Simulation summary

Formula; Symmetry; System; Method; Remark; Result; lab value
CoNiCu (110) surface; I4mm, #107; thickness t = 3.5 Å; GGA-PBEsol; -; work function 4.90 eV; -
LuGaAl₂O₆; R3, #146; neutral missing Al atom (V_Al) (site 2 of 2), 40 atoms per supercell; r²SCAN; -; "net spin moment of the cell 3 μB; largest spin moment on one atom 0.402 μB"; -
InGaN₂; P3m1, #156; neutral missing In atom (V_In) (site 2 of 3), 36 atoms per supercell; GGA-PBEsol; -; "net spin moment of the cell 3 μB; largest spin moment on one atom 0.269 μB"; -
NaBaBi; P6̄2m, #189; -; GGA-PBEsol; -; "lattice constant a 8.560 Å; lattice constant c 5.102 Å; density 5.682 g/cm³; mean distance to the nearest neighbour 3.389 Å; shortest distance between two atoms 3.280 Å"; a = 8.591, c = 5.091 Å (diffraction)
Sb₂Se₂Te; -; isolated sheet; HSE; -; "calculated widest gap near the Fermi level 1.163 eV; calculated gap between filled and empty levels 1.163 eV"; -
CdI2-type FeBr₂; -; isolated sheet, number of layers: 5; rev-vdW-DF2; -; magnetic moment 1.33 μB per atom; -
Ni4AuCuSn2; R-3m; -; LDA; -; density of states within about 0.4 eV of the Fermi level 0.554 states/eV per atom; -
In2TeP; R-3m; Se substituting for P, 1 in 7; LDA; doubtful: it includes the strain energy of another functional's geometry; substitution energy -0.78 eV; -
Fe₂CoPd (110) surface; P4/mmm, #123; thickness t = 5.8 Å; GGA-PBE; doubtful; spin polarisation near the Fermi level -65.39 %; -
CdAsSe₃; R3̄, #148; -; GLLB-SC; -; hole mass (harmonic mean over directions) 0.754 m_e; -
TiNb₂MoSi₈; C222, #21; Bi incorporated on the Si sublattice (Bi_Si) (next to 1 Mo, 2 Nb, 9 Si and 2 Ti), doped with 6.25% bismuth; GGA-PBE; -; density of states within about 0.4 eV of the Fermi level 0.395 states/eV per atom; -
wurtzite MgO (112̄0) surface; P6₃mc, #186; thickness t = 8.3 Å; r2SCAN+D4; -; surface energy 1.63 J/m²; MgO (phase not stated): surface energy = 1.2 J/m² (single crystal, effective cleavage initiation energy, approximate mean, precracked and tested at 77 K, double-cantilever beam cleavage)
Mg₄TeSe₃ (112̄0) surface; R3m, #160; thickness t = 10.8 Å; HSE; -; calculated smallest direct gap 2.987 eV; -
diamond cubic Si; Fd-3m; neutral Si vacancy, 32-atom cell, from the pure elements; WC; doubtful: it includes the strain energy of another functional's geometry; formation energy 3.68 eV; Si (Fd-3m): vacancy formation energy = 3.6 eV (error 0.2 eV)
Ba₄ZnCd₃O₄Se₄; Pm, #6; -; PW91; doubtful: it includes the strain energy of another functional's geometry; formation energy -1.68 eV per atom; -
NbO₂; I4₁/a, #88; neutral missing Nb atom (V_Nb), supercell of 24 atoms, under oxygen-rich conditions; MACE-MPA-0 (machine-learned potential); -; formation energy -5.52 eV; -